Simulation summary

| crystal | symmetry | case | method | result | experiment |
|---|---|---|---|---|---|
| Mg15HgGa8P8N32 | P1 | (100) surface | r2SCAN | surface energy 1.41 J/m2 | - |
| LaPtIn | P6̄2m | - | r2SCAN | density 10.35 g/cm³; energy above competing phases -62 meV/atom; cohesive energy 5.11 eV/atom; states at Fermi level 0.79 per eV per atom | - |
| Zr3ON | C2/m | (131) surface, slab: large | the study of adsorption in BEEF-vdW (on RPBE's structures) | spread of the adsorption energy of H over BEEF-vdW's ensemble 0.12 eV | - |
| InAl₃Sb₄ | P4̄3m | - | r2SCAN | density 4.61 g/cm³; energy above competing phases 7 meV/atom; cohesive energy 3.18 eV/atom | - |
| (041)-oriented TiV₂N surface | C222₁ | - | r2SCAN | surface energy 2.87 J/m2 | - |
| CaFe2O4-type NaRh₂O₄ | - | neutral oxygen vacancy defect (Vac_O), O-rich conditions | r2SCAN | formation energy 2.83 eV | - |
| Ca3La3Pt4 | R-3 | - | r2SCAN+rVV10, Reuss's bound at 300 K | Reuss bulk modulus at 300 K by r2SCAN 57.2 GPa | - |
| CuAu3 | Pm-3m | - | r2SCAN | density 16.85 g/cm³; energy above competing phases 13 meV/atom; cohesive energy 3.56 eV/atom; states at Fermi level 0.27 per eV per atom | - |
| Zr₂Ge | I4/mcm | - | r2SCAN+rVV10 | elongation of the equilibrium shape 1; flatness of the equilibrium shape 1.07; mean surface energy of the equilibrium shape 2.184 J/m²; formation energy of a 5 nm particle -0.491 eV per atom; sphericity of the equilibrium shape 0.96 | - |
| SmZn2Ga2 | I4/mmm | - | r2SCAN | shear modulus 56 GPa; Young's modulus 139 GPa | - |
| Be₃₅MoO₃₆ | P3m1 | - | r2SCAN | volume 7.0 Å³/atom | - |
| LuBi₃O₆ | R3̄ | - | r2SCANh | formation energy -1.83 eV/atom | - |
| Sc₅Pb₃ | P6₃/mcm | - | PBEsol | volume 23.6 Å³/atom | volume 23.90 Å³/atom (diffraction) |
| Bi₁₆Sn₁₅MoO₅₆ | P1̄ | - | r2SCAN | formation energy -1.62 eV/atom | - |
| La₇Ag₈ScO₁₆ | R3̄m | - | B3LYP | density 5.74 g/cm³; energy above competing phases 33 meV/atom | - |
| Mg4Al6O12S | I-43m | (110) surface | r2SCAN | surface energy 1.64 J/m2 | - |